Fm-3m RbI(110) on R3m GeTe(11-20); r²SCAN+rVV10 with HSE06 band edges; valence band offset (film relative to the substrate) -2.04 eV; conduction band offset (film relative to the substrate) 1.86 eV
film of OsAl2(001) on Cu2CdSnTe4(001); r²SCAN+rVV10; work of separation 1.53 J/m²; shortest film–substrate distance 2.46 angstrom; dipole-induced potential shift at the interface -1.18 eV
Ti5Si4(001)/NaI(100) stack; r²SCAN+rVV10 with HSE06 band edges (remark: this method failed a lab check: a barrier's change between two metals on one substrate); Schottky barrier Φ_n 1.33 eV; Schottky barrier Φ_p 3.14 eV
Mg2SiO4(100) on SnO2(101); r²SCAN+rVV10 with HSE06 band edges; valence band offset (film relative to the substrate) -0.422 eV; conduction band offset (film relative to the substrate) 3.51 eV
Sn on top of InAs(110); r2SCAN; areal energy density of the interface 0.374 J/m²
Mg on top of BP(001); r²SCAN with HSE06 band edges (remark: this method failed a lab check: a barrier's change between two contacts on one III–V crystal; this method failed a lab check: a barrier's change between two nitrides or other such compounds on Si or Ge); Schottky barrier Φ_n 0.646 eV; Schottky barrier Φ_p 1.30 eV
AlGaN (Al fraction 0.6875)/InGaN (In fraction 0.125) heterostructure, pseudomorphic on GaN(0001); HSE06+SOC; conduction band offset (second layer relative to the first layer) -1.17 eV; calculated E_g(first layer) 4.45 eV; calculated E_g(second layer) 2.75 eV
AlV5C2 (space group Immm); r2SCAN; enthalpy of formation -0.4 eV/atom
AgNbO3/KNbO3 heterostructure, pseudomorphic on Ba0.5Pb0.5TiO3(001); a dielectric-dependent hybrid+SOC (remark: this method failed a lab check: barrier for electrons); conduction band offset (second layer relative to the first layer) -0.00815 eV
SbTa on amorphous Al2O3; r2SCAN (remark: a learned potential made the glass); vacuum work function of the electrode cleaved from the insulator 4.52 eV; unrelaxed work of separation 0.194 J/m²
Cmcm Nb2B3(010) on Pm-3m KTaO3(110); r²SCAN+rVV10 (remark: this method failed a lab check: work of separation); work of separation 1.90 J/m²
amorphous Si0.6Al0.4O1.8 on GaN; r²SCAN with hybrid band edges (remark: a learned potential made the glass); ΔE_v (barrier for holes from the semiconductor into the insulator) 1.54 eV
film of LiBr(100) on InGaP2(001) [zincblende (100)], fit 2; r²SCAN+rVV10; work of separation 0.537 J/m²; shortest film–substrate distance 2.62 angstrom; dipole-induced potential shift at the interface -0.522 eV
film of CsO(011) on CsPbF3(100); r²SCAN+rVV10; work of separation 0.361 J/m²; shortest film–substrate distance 2.64 angstrom; dipole-induced potential shift at the interface -1.19 eV
Ti3PbCa4O12 (space group P21); r2SCAN; enthalpy of formation -3.1 eV/atom
orthorhombic strontium metaplumbate (space group Pnma); G0W0@r²SCAN; calculated electronic energy gap E_g in the G0W0 approximation 1.57 eV [lab value: band gap = 1.76 eV (optical)]
In0.9375Al0.0625As0.3125P0.6875/ZnSeTe (Te fraction 0.75) heterostructure, pseudomorphic on InAs0.5P0.5(110); HSE06+SOC; valence band offset (first layer relative to the second layer) -0.0618 eV; calculated E_g(first layer) 0.995 eV; calculated E_g(second layer) 1.85 eV
film of LiF(100) on LiH(100); r²SCAN+rVV10; work of separation 0.898 J/m²; shortest film–substrate distance 2.00 angstrom; dipole-induced potential shift at the interface -0.846 eV
film of TiRu(100) on BaSnO3(100), fit 2; r²SCAN+rVV10; shortest film–substrate distance 2.07 angstrom; dipole-induced potential shift at the interface 1.03 eV
SrSi on top of Si(110); r²SCAN with HSE06 band edges; Schottky barrier Φ_n 0.449 eV; Schottky barrier Φ_p 0.670 eV
Cd2BaP2 (space group P-3m1); HSE06 with spin-orbit coupling where it matters, at 300 K; hole density-of-states effective mass (HSE06) 0.49 m_0
HfTe2(0001)/CdBr2(0001) [4H polytype] stack; r²SCAN+rVV10 with HSE06 band edges (remark: this method failed a lab check: a barrier's change between two metals on one substrate); Schottky barrier Φ_n 0.888 eV; Schottky barrier Φ_p 3.00 eV
Mo5B6 (space group Cmmm), (111) surface; r2SCAN; workfunction 4.8 eV
Ta(110)/ZrO2(−111) (baddeleyite type) interface; r²SCAN+rVV10 with HSE06 band edges; Schottky barrier Φ_n 1.30 eV
RuW6C7 (space group P-6m2), face: (0 0 1); r2SCAN; relative area of the {001} form in the equilibrium morphology 17 %
AlN(11-20) on FeAs2(010), fit 3; r²SCAN+rVV10 with HSE06 band edges; valence band offset (film relative to the substrate) -1.68 eV; conduction band offset (film relative to the substrate) 2.64 eV
In0.125Ga0.875As0.6875P0.3125/In0.5Al0.25Ga0.25P heterostructure, pseudomorphic on GaAs(001); HSE06+SOC; valence band offset (first layer relative to the second layer) 0.489 eV; calculated E_g(first layer) 1.44 eV
film of WC(11-20) on YbHg(111); r²SCAN+rVV10; work of separation 2.52 J/m²; shortest film–substrate distance 2.28 angstrom; contact potential difference V_CPD 1.98 eV
LaYO3/BiLuO3 heterostructure, pseudomorphic on LaYO3(001); a dielectric-dependent hybrid+SOC; valence band offset (first layer relative to the second layer) -0.817 eV; calculated E_g(first layer) 6.86 eV; calculated E_g(second layer) 3.57 eV
film of Au(111) on V(100), fit 4; r²SCAN+rVV10; work of separation 3.88 J/m²; shortest film–substrate distance 2.64 angstrom; contact potential difference V_CPD 1.39 eV
film of AuSr on a-Al2O3; r2SCAN (remark: a learned potential made the glass); vacuum work function of the electrode cleaved from the insulator 2.49 eV; unrelaxed work of separation 1.71 J/m²
film of RbLaS2(0001) on MnTiO3(0001); r²SCAN+rVV10; work of separation 0.530 J/m²; shortest film–substrate distance 2.51 angstrom; dipole-induced potential shift at the interface -2.34 eV